cubic ZnS, under uniaxial strain of +1.6% in the [111] direction | PBEsol | volume: 19.4 Å³/atom [expt.: unstrained ZnS (F-43m): volume 20.51 Å³/atom (diffraction)]
rhombohedral ScBN$_2$ [R3m, rhombohedral] | PET-MAD-S 1.6 (machine-learned potential) (remark: without LO-TO splitting) | highest Γ-point phonon frequency: 1029 cm⁻¹
monoclinic SnHfS$_4$ [Cm, monoclinic] | PBEsol | formation energy from the elements: -0.81 eV per atom
Hf6CN5 [C2/m] | r2SCAN | volume: 11.6 Å³/atom